Formula; Space group; System; Theory; Cell volume per atom [Å³ per atom]; experiment
pyrite-type MgTe2; Pa-3; -; PET-OMat-S+D3(BJ) (machine-learned potential); 28; volume = 28.89 Å³/atom (diffraction)
KO4Cl; F-43m; at p = 1.5 GPa; PBE+D3; 17; KO4Cl (F-43m) at ambient pressure: volume = 17.37 Å³/atom (diffraction)
Hf2VC3; C2/m; +1% uniaxial strain along [010]; PET-OMAD-S (machine-learned potential); 11; -
HfZrCo6B; P4mm; -; DFT-PBE; 12; -
TaVS5; Cmmm; -; DFT-r2SCAN; 32; -
NiFe; R-3m; -; DFT-PBE; 11; NiFe (P4/mmm): volume = 11.49 Å³/atom (diffraction)
K4Pd3AuPb4; C222; -; DFT-PBEsol; 26; -
Cd3S2Se; P3m1; -; DFT (LDA); 25; -